As measured, Mg4Ta2O9 (P-3c1) has a highest zone-centre phonon of 823 cm⁻¹ (powder, 84 K, Raman scattering). When corundum-type Mg4Ta2O9 (P-3c1) is calculated with PBE0 (remark: without LO-TO splitting), the highest phonon wavenumber at q = 0 (without LO–TO splitting) is 830 cm-1.
In experiments on MnWO4 (P2/c), the highest zone-centre phonon is 885 cm⁻¹ (Raman scattering). When manganese(II) tungstate (P2/c) is calculated with PBE0 (remark: without LO-TO splitting), the highest phonon wavenumber at q = 0 (without LO–TO splitting) is 906 cm-1.